Calculated properties

crystal, symmetry, case, method, remark, result, measured
SrZrBi2, R-3m, -, DFT (PBEsol), without LO-TO splitting, top optical phonon 160 cm-1, -
NbGe2, I4/mmm, "(001) surface, 4.2 Å film", DFT (PBEsol), -, computed band gap 0.00 eV, "bulk NbGe2 (P6222): band gap 0 eV (a metal, no gap)"
Al2MnCu, P4/mmm, "(110) surface, 4.0 Å film", optB88-vdW, -, net moment 0.80 μB/atom, -
intermetallic Li2Ga (010) surface, Cmcm, 9.4 Å film, DFT-LDA, doubtful, density of states within about 0.2 eV of the Fermi level 0.445 states/eV per atom, -
ordered Mo0.5W0.5Se2, C2/m, "ultrathin sheet, 2 layers", HSE06@PBE, -, computed smallest direct gap 1.804 eV, "bulk Mo0.5W0.5Se2 (alloy, P63/mmc): smallest direct gap 1.6 eV (80 K, reflectance)"
ordered Sn0.5Ge0.5Bi2Te4, C2/m, "ultrathin sheet, 1 layer", HSE06@PBE, -, electron affinity 4.08 eV, -
ordered Ga0.25Al0.75P0.25As0.75 (010) surface, Cm, 10.0 Å film, PBEsol+D3(BJ), -, electron affinity 4.45 eV, -
ordered In0.5Ga0.5Se, R3m, -, SevenNet-0+D3(BJ) (machine-learned potential), -, volume 27.3 Å³/atom, -
2H-MoSe2, -, under +3% of biaxial strain in the (0001) plane, revPBE, -, computed widest gap near the Fermi level 0.651 eV; computed gap between filled and empty levels 0.651 eV, "unstrained MoSe2 (layer-type, P63/mmc): band gap 1.1 eV"
ordered Mg0.5Zn0.5O (110) surface, P4/mmm, 10.7 Å film, vdW-DF-C09, -, surface energy 1.24 J/m2, -
ScInO3, R3c, -, DFT-LDA, -, lattice constant a 5.363 Å; lattice constant c 14.30 Å; density 5.813 g/cm³; mean distance to the nearest neighbour 2.057 Å; shortest distance between two atoms 2.044 Å, -
Zr4RuPt3Si4, Pm, "As substituting for Si (site 2 of 4), 1 in 8", DFT (PBE), -, substitution energy 0.36 eV, -
Fe, I4/mmm, "neutral B interstitial, 32-atom cell", DFT (PBE), -, largest shift of a host atom 0.183 Å, -
ordered In0.5Ga0.5S, R3m, -, PBE+D3(BJ), -, volume 23.7 Å³/atom, -
tantalum tin selenide TaSnSe4, P2/m, "ultrathin sheet, 2 layers", PBE+D3(BJ), -, density of states at the Fermi level 0.429 states/eV per atom, -
intermetallic Nb3Ga2 (100) surface, P4/mbm, 6.9 Å film, DFT (PBE), -, mean distance to the nearest neighbour 2.640 Å; distance between the film's outermost nuclei 5.757 Å; shortest distance between two atoms 2.613 Å, -
B2 RuTi (110) surface, Pm-3m, 6.5 Å film, r2SCAN meta-GGA, -, density of states within about 0.2 eV of the Fermi level 0.656 states/eV per atom, -
Sr2CoH6, Fm-3m, "(111) surface, 8.6 Å film", DFT (PBE), -, surface energy 0.50 J/m2, -
barium tantalum sulfide BaTaS3, P6_3/mmc, -, DFT (PBEsol), -, volume 22.6 Å³/atom, volume 23.31 Å³/atom (diffraction)
ordered Sc0.8Ga0.2N (110) surface, C2/m, 8.9 Å film, DFT (PBE), doubtful: it includes the strain energy of another functional's geometry, surface energy 2.50 J/m2, -
ordered Sn0.25Si0.75O2, C2, -, DFT (PBEsol), -, static permittivity 4.8, -
intermetallic FePd (11-20) surface, R-3m, 8.0 Å film, DFT (PBE), -, density of states within about 0.2 eV of the Fermi level 0.827 states/eV per atom; spin polarisation near the Fermi level -67.12 %; largest spin moment on one atom 3.121 μB, -
PtHfS2Se2, Pm, "neutral S-on-Se antisite (next to 1 Hf and 2 Pt), 24-atom cell, from the pure elements", SCAN, doubtful: it includes the strain energy of another functional's geometry, defect formation energy -0.24 eV, -
ordered Ba0.5Sr0.5TiO3, I4mm, "substitutional P impurity at the O site (6-fold site), 1 in 24", SevenNet-l3i5 (machine-learned potential), -, substitution energy 6.50 eV, -
hafnium tungsten aluminum carbide Hf3W3Al2C4, P3m1, "substitutional Y impurity at the Hf site (site 2 of 3), 1 in 12", DFT (PBEsol), "doubtful: the cells may differ in a second way, such as a distortion that only some of them made, so their differences needn't come from the stated change", lattice constant a 3.139 Å; lattice constant c 19.09 Å; mean distance from the doped site to its 3 nearest neighbours 2.376 Å; change in volume per atom 1.103 %, -
CdIn, P4/nmm, -, PW91, -, density of states within about 0.2 eV of the Fermi level 0.439 states/eV per atom, -
ordered Sn0.25Si0.5Ge0.25O2, P-1, -, DFT (PBEsol), -, mean electronic relative permittivity 3.982; long-wavelength refractive index (mean over directions) 1.996, -
strontium cadmium fluoride SrCd3F8, Pm-3m, -, PET-MAD-S 1.6 (machine-learned potential), -, transverse speed of sound in a polycrystal 2.245 km/s; elastic Debye temperature 314.8 K, -
intermetallic PtCo2Ni, P3m1, -, DFT (PBEsol), -, density of states within about 0.4 eV of the Fermi level 0.995 states/eV per atom; spin polarisation near the Fermi level -57.27 %; largest spin moment on one atom 1.752 μB, -
Pt4O4Se3S, P3m1, -, DFT-LDA, doubtful: it includes the strain energy of another functional's geometry, energy of formation -0.44 eV/atom, -
o-HfO2 (100) surface, Pca2_1, 5.2 Å film, DFT-LDA, -, ionization energy 7.60 eV, -
Cd3S2Se, Cm, "neutral Se monovacancy (site 2 of 2), 36-atom cell", r2SCAN meta-GGA, -, computed widest gap near the Fermi level 1.916 eV; computed gap between filled and empty levels 1.916 eV, -